Simulation summary

* C16F8I2 [P21/c], at 4 GPa: PET-MAD-S 1.6+D3(BJ) (machine-learned potential) (remark: doubtful: it relaxed to a cell whose proportions differ from the given one's by over 8%) mean atomic volume 12.5 Å³/atom [measured: C16F8I2 (P21/c) at ambient pressure: volume 15.33 Å³/atom (123 K, diffraction)]
* LiAgScAlS4 [I-4]: PET-OMat-S (machine-learned potential) (remark: without LO-TO splitting) highest Γ-point phonon frequency 411 cm-1
* PbGe<sub>2</sub>Cl<sub>6</sub> [C2/m]: PBEsol formation energy per atom -0.92 eV/atom
* cubic ZrCuF<sub>6</sub>: LAK (remark: doubtful: it includes the strain energy of another functional's geometry) formation energy per atom -3.29 eV/atom
* RuNiF6 [R-3]: r2SCAN formation energy per atom -2.08 eV/atom
* Nb<sub>3</sub>Ni<sub>2</sub> [P6<sub>3</sub>/mmc]: r2SCAN density of states within about 0.2 eV of the Fermi energy 1.105 states/eV per atom
* La6Mn2InGaS14 [P3], no spin: rMS-RPBEl calculated smallest direct gap 0.711 eV
* Zr<sub>3</sub>MoSe<sub>6</sub> [R-3]: PET-OMat-S (machine-learned potential) isotropic shear modulus μ (Hill approximation) 42.45 GPa, Young's modulus E in the Hill approximation 106.3 GPa, elastic tensor component C<sub>11</sub> 115.8 GPa, elastic tensor component C<sub>12</sub> 36.72 GPa, elastic tensor component C<sub>13</sub> 58.29 GPa, elastic tensor component C<sub>33</sub> 108.5 GPa
* Ga<sub>3</sub>AuO<sub>6</sub> [P-1]: PBEsol theoretical density 7.637 g cm⁻³, average nearest-neighbor distance ⟨d<sub>NN</sub>⟩ 1.903 Å, a-axis lattice constant 3.083 Å, b-axis length 5.194 Å, cell length c 7.053 Å, avg. 1NN shell distance (Ga site) 2.172 Å
* YIn2AlN4 [I4/mmm]: CAM-B3LYP calculated VBM–CBM gap 3.85 eV
* VSn<sub>2</sub>Se<sub>6</sub> [C2/m], uniaxial [010] strain of +1%: HSE06+D3(BJ) highest spin moment of any atom 1.449 μ_B
* C3H5NO2 [P-1]: r²SCAN+D3(BJ) lowest q = 0 optical phonon frequency ν<sub>opt</sub> (minus sign if imaginary) 78.13 cm-1